According to r2SCAN, a substitutionally disordered alloy of Ta₀.₇₅V₂.₂₅B₂ [P4/mbm, #127] has a ΔHf of -0.7 eV/atom. According to r2SCAN, a substitutionally disordered alloy of Ag₃As₀.₅P₀.₅O₄ [P4̄3n, #218] (remark: The cell didn't keep the structure that is given, since the atoms of one kind of site moved 0.28 Å together, so its values are those of a distorted form) has a ΔHf of -1.0 eV/atom. According to r2SCAN+rVV10, Mo(PO₄)₂ [P3̄m1, #164] has a ΔHf of -2.1 eV/atom. According to r2SCAN, a substitutionally disordered alloy of Zr₂.₅Sc₂.₅Si₃ [P6₃/mcm, #193] has a ΔHf of -0.8 eV/atom. According to r2SCAN, a random alloy of Ti0.75Sc0.25Rh3 [Pm-3m] has a ΔHf of -0.7 eV/atom. According to r2SCAN, Zr8CN2 [C2/m] has a ΔHf of -0.9 eV/atom. According to r2SCAN, a substitutionally disordered alloy of Pd₀.₅Rh₀.₅Si [Pnma, #62] has a ΔHf of -0.7 eV/atom. According to r2SCAN+rVV10, a substitutionally disordered alloy of Cd₀.₉₄₄Pb₀.₀₅₆Se [P6₃mc, #186] has a ΔHf of -0.7 eV/atom. According to r2SCAN, a substitutionally disordered alloy of Cr₀.₇₅Mn₀.₂₅Si [P2₁3, #198] has a ΔHf of -0.2 eV/atom. According to r2SCAN, a random alloy of Mg0.367Zn0.633SiAs2 [I-42d] has a ΔHf of -0.3 eV/atom. At the r2SCAN level, lead zirconate titanate 50/50 (Pb₂ZrTiO₆) [I4mm, #107] shows a ΔHf of -2.6 eV/atom. As measured, Ca2Nb2O7 (P21) has a formation enthalpy of -3346 kJ/mol (298.15 K). According to r2SCAN, calcium pyroniobate (Ca₂Nb₂O₇) [Fd3̄m, #227] has a ΔHf of -3.2 eV/atom. According to r2SCAN+rVV10, a random alloy of Ti0.476Hf0.524Te2 [P-3m1] has a ΔHf of -0.9 eV/atom. At the r2SCAN+rVV10 level, CuAuBi [P-3m1] shows a ΔHf of 0.0 eV/atom. According to r2SCAN, LaCuOSe [P4/nmm] has a ΔHf of -2.2 eV/atom. At the r2SCAN level, a substitutionally disordered alloy of (Cu₀.₇₅Ag₀.₂₅)₂O [Pn3̄m, #224] shows a ΔHf of -0.4 eV/atom. At the r2SCAN level, a substitutionally disordered alloy of Ca(Ni₀.₇₅Co₀.₂₅)₂Ge₂ [I4/mmm, #139] shows a ΔHf of -0.5 eV/atom. At the r2SCAN+rVV10 level, Ca4Se3 [R-3m] shows a ΔHf of -2.0 eV/atom. At the r2SCAN level, a substitutionally disordered alloy of ZrFe₀.₅Co₀.₅Si [Pnma, #62] shows a ΔHf of -0.7 eV/atom. According to r2SCAN, a substitutionally disordered alloy of Al₀.₇₅Mo₀.₂₅N [P6₃mc, #186] has a ΔHf of -1.1 eV/atom. According to r2SCAN, a random alloy of Zr0.25Hf0.75VSi [P4/nmm] has a ΔHf of -0.8 eV/atom. According to r2SCAN, Ba4Y2Cu5FeO14 [Cmmm] has a ΔHf of -2.1 eV/atom. According to r2SCAN+rVV10, a substitutionally disordered alloy of (Bi₀.₆₂₅Fe₀.₃₇₅)₂S₃ [Pnma, #62] (remark: The cell didn't keep the structure that is given, since its atoms moved up to 1.2 Å from their sites and it was strained by 20%, so its values are those of a distorted form) has a ΔHf of -0.4 eV/atom. According to r2SCAN, a substitutionally disordered alloy of Cr₀.₂₅Ni₀.₇₅Si [P2₁3, #198] has a ΔHf of -0.3 eV/atom.